[hybrid DFT (HSE06)] Ga2SbBi in P-4m2: calculated band gap = 0.0 eV
[hybrid DFT (HSE06)] CrNaS4Ti in Cm: calculated band gap = 1.1 eV
[hybrid DFT (HSE06)] Ti5Ir in P4/mmm: calculated band gap = 0.0 eV
[DD-PBE0] In2STe2 in I41md: calculated band gap = 2.1 eV
[BLYP] Al2Ga2N3P in Cm: calculated band gap = 0.0 eV
[DD-r²SCANH] LaAuO2 in R-3m, +1% biaxial strain in the (0001) plane: calculated band gap = 4.4 eV
[DFT (PBEsol)] Sc2S3 in C2/m, -1.5% uniaxial strain along [010]: calculated band gap = 1.0 eV [experiment: unstrained Sc2S3 (Fddd): band gap 2.8 eV]
[AM05] K2NiF4-type O4Sr2V: calculated band gap = 0.0 eV [experiment: O4Sr2V (I4/mmm): band gap 0.2 eV (film, optical conductivity)]